Simulation summary

Within r2SCAN+DMFT on the frontier bands at 600 K, paramagnetic, Ca3Cr2O7 (space group Cmc21) (bands: r2scan, kelvin: 600) is found to have a calculated paramagnetic-state energy gap from dynamical mean-field theory applied to the frontier bands of 1.2 eV and a frontier-band DMFT long-time local moment of 2 μ_B. As measured, VO2 (monoclinic, P21/c) has a band gap of 0.7 eV (low-temperature semiconducting phase). Within r2SCAN+DMFT on the frontier bands at 600 K, paramagnetic, VO$_{2}$(M1) (space group No. 14) (bands: r2scan, kelvin: 600) is found to have a calculated paramagnetic-state energy gap from dynamical mean-field theory applied to the frontier bands of 1.4 eV and a frontier-band DMFT long-time local moment of 1 μ_B. perovskite CaMoO$_{3}$ (bands: r2scan, kelvin: 600) was studied in r2SCAN+DMFT on the frontier bands at 600 K, paramagnetic, where its calculated paramagnetic-state energy gap from dynamical mean-field theory applied to the frontier bands equals 0.0 eV. Measurements on NdCrO3 (Pnma) find an optical gap of 3.1 eV (at room temperature, from a Tauc plot of absorption, on a polycrystal). Within r2SCAN+DMFT on the frontier bands at 600 K, paramagnetic, orthorhombic NdCrO$_{3}$ (remark: 4f levels left out; 4f moments left out) is found to have a calculated paramagnetic-state energy gap from dynamical mean-field theory applied to the frontier bands of 3.7 eV and a frontier-band DMFT long-time local moment of 3 μ_B. Ba$_{3}$VO$_{5}$ (space group No. 140) was studied in r2SCAN+DMFT on the frontier bands at 600 K, paramagnetic, where its calculated paramagnetic-state energy gap from dynamical mean-field theory applied to the frontier bands equals 1.9 eV and its frontier-band DMFT long-time local moment equals 1 μ_B.